OsCa3LiO6 (R-3c) by rVV10 -> lattice parameter a 9.339 Å, cell parameter along the c axis 10.827 Å [observed: a = 9.274, c = 10.78 Å (290 K, diffraction)]
NiBaF4 (Cmc21) by BLYP -> lattice parameter a 4.231 Å, b 15.007 Å, cell parameter along the c axis 5.945 Å [observed: a = 4.14 Å (on the paper's own axes)]
MnGa4 (Im-3m) by r2SCAN -> lattice parameter a 5.576 Å [observed: a = 5.596 Å (cubic PtHg4 type, 300 K, powder X-ray diffraction)]
Pr2Te4O11 (C2/c) by AM05 -> lattice parameter a 12.661 Å, b 5.268 Å, cell parameter along the c axis 16.528 Å, lattice angle β 104.67 degrees
CrB-type NiPr by r²SCAN0 -> lattice parameter a 3.748 Å, b 10.788 Å, cell parameter along the c axis 4.393 Å [observed: a = 3.831, b = 10.543, c = 4.369 Å (diffraction, on the paper's own axes)]
shandite Sn2Co3S2 by PBE0 -> lattice parameter a 5.451 Å, cell parameter along the c axis 13.305 Å [observed: a = 5.368 Å (rhombohedral)]
scacchite (MnCl2) by r²SCANh -> lattice parameter a 3.701 Å, cell parameter along the c axis 18.227 Å [observed: a = 3.686 Å (CdCl2 type)]
Ru3Ba4O10 (Cmce) by r²SCAN+D3 -> lattice parameter a 5.758 Å, b 13.230 Å, cell parameter along the c axis 13.047 Å [observed: a = 5.776, b = 13.271, c = 13.083 Å (single crystal, 295 K, single-crystal X-ray diffraction, on the paper's own axes)]
orthorhombic PdS2 by B3LYP (remark: it relaxed far from the starting structure) -> lattice parameter a 5.525 Å, b 5.619 Å, cell parameter along the c axis 15.678 Å [observed: a = 5.46, b = 5.541, c = 7.531 Å (diffraction, on the paper's own axes)]
half-Heusler CoHfSb (F-43m) by LAK -> lattice parameter a 6.109 Å [observed: a = 6.038 Å]
alpha-Al3Y by r2SCAN -> lattice parameter a 6.287 Å, cell parameter along the c axis 4.589 Å [observed: a = 6.276, c = 4.582 Å (Ni3Sn type, single crystal, X-ray diffraction)]
cubic Laves phase Al2Gd by PBE -> lattice parameter a 7.914 Å [observed: a = 7.9 Å (powder)]
K2NiF4-type RuSr2O4 by BEEF-vdW -> lattice parameter a 3.909 Å, cell parameter along the c axis 12.963 Å [observed: a = 3.872, c = 12.735 Å (300 K, neutron powder diffraction)]
cubic Laves phase Pt2La by r²SCANh -> lattice parameter a 7.808 Å [observed: a = 7.774 Å (diffraction)]
AlPd2 (Pnma) by r²SCAN+D3 -> lattice parameter a 5.380 Å, b 4.057 Å, cell parameter along the c axis 7.744 Å
Ga2Au (Fm-3m) by vdW-DF-cx -> lattice parameter a 6.116 Å [observed: a = 6.076 Å (C1)]
Ga2MgS4 (C2/c) by PBE+D3 -> lattice parameter a 12.662 Å, b 22.556 Å, cell parameter along the c axis 6.391 Å, lattice angle β 108.73 degrees
KTP-type RbTiO5P by PBEsol -> lattice parameter a 12.958 Å, b 6.505 Å, cell parameter along the c axis 10.568 Å [observed: a = 12.963, b = 6.503, c = 10.562 Å (293 K, diffraction, on the paper's own axes)]
defect chalcopyrite Ga2ZnS4 by BEEF-vdW -> lattice parameter a 5.393 Å, cell parameter along the c axis 10.542 Å [observed: a = 5.274, c = 10.44 Å (defect chalcopyrite, 298 K, structure uncertain)]
rock-salt EuS by BLYP -> lattice parameter a 5.989 Å [observed: a = 5.957 Å (rock salt, single crystal, 300 K, single-crystal XRD)]
Pb3Bi2S6 (Cmcm) by HSEsol -> lattice parameter a 4.058 Å, b 13.316 Å, cell parameter along the c axis 20.535 Å [observed: a = 4.09, b = 13.58, c = 20.51 Å (diffraction, on the paper's own axes)]
KCu3S2 (C2/m) by optB86b-vdW -> lattice parameter a 14.510 Å, b 3.874 Å, cell parameter along the c axis 8.179 Å, lattice angle β 113.29 degrees [observed: a = 14.773, b = 3.946, c = 8.182 Å (single crystal, X-ray diffraction, on the paper's own axes)]
monoclinic LiBO2 by optB88-vdW -> lattice parameter a 5.852 Å, b 4.385 Å, cell parameter along the c axis 6.390 Å, lattice angle β 115.30 degrees [observed: a = 5.853, b = 4.346 Å (monoclinic, infinite BO2 chains, single crystal, P2_1/c setting, single-crystal XRD, on the paper's own axes)]
half-Heusler MnPtSn (F-43m) by revPBE -> lattice parameter a 6.262 Å [observed: a = 6.25 Å (cubic half-Heusler, 300 K, powder XRD)]